Computed values

ordered Cd0.6Zn0.4Te in R3m by vdW-DF-cx → calculated smallest direct gap 0.590 eV [measured: Cd0.6Zn0.4Te (alloy, F-43m): band gap 1.84 eV (film, 4.5 K, exciton photoluminescence plus binding energy)]
potassium sodium barium bromide (KNaBa2Br6) in R3, (0001) biaxial strain, ε_∥ = +1.5%, ε_⊥ = 0 by r2SCAN+SOC → calculated smallest direct gap 4.951 eV
KLaTi2O6 in C2/m by HSE06 → calculated smallest direct gap 5.201 eV
Zn4SnSiO8 in I-4 by HSE06 → calculated smallest direct gap 3.663 eV
Na2BaSiSe4 in I-42m by HISS → calculated smallest direct gap 3.527 eV
Sr2AlTaO6 in C2/m by DD-r2SCANH+SOC → calculated smallest direct gap 6.253 eV
copper zirconium telluride (Cu2ZrTe3) in C2/m, at p = 2 GPa by HSE06 (remark: doubtful) → calculated smallest direct gap 0.638 eV
rubidium magnesium gold sulfide (RbMgAuS2) in Cmme by GW (G₀W₀@PBE) → calculated smallest direct gap 3.221 eV
Cs2Li4Br5Cl in I-42m, at p = 1.5 GPa by r2SCAN0 → calculated smallest direct gap 7.206 eV
Ag2CdGeTe4 in I-4 by HSEsol → calculated smallest direct gap 0.710 eV
barium indium arsenide (Ba3In2As4) in C2/m by r2SCAN+SOC → calculated smallest direct gap 0.416 eV
MgRuO4 in Pnc2, +0.8% biaxial strain in the (001) plane by HSE06 (remark: doubtful: it relaxed to a cell whose proportions differ from the given one's by over 8%) → calculated smallest direct gap 1.097 eV, energy relative to the unstrained cell 0.997 meV/atom, mean in-plane stress, positive in tension 1.845 GPa
Sr2InTaO6 in Fm-3m by GW (G₀W₀@r2SCAN) → calculated smallest direct gap 6.117 eV [measured: Sr2InTaO6 (P21/c): band gap 3.84 eV (powder, diffuse reflectance)]
sodium barium cesium chloride (NaBa2CsCl6) in R3 by DD-RSH-CAM → calculated smallest direct gap 8.737 eV
cadmium oxide in P6_3mc by HSE06 → calculated smallest direct gap 1.033 eV [measured: CdO (Fm-3m): smallest direct gap 2.22 eV (polycrystal, optical, degenerate n-type, annealed at 800 C, Burstein shifted, photocurrent spectroscopy)]
YInCO in R-3m by HSEsol → calculated smallest direct gap 1.240 eV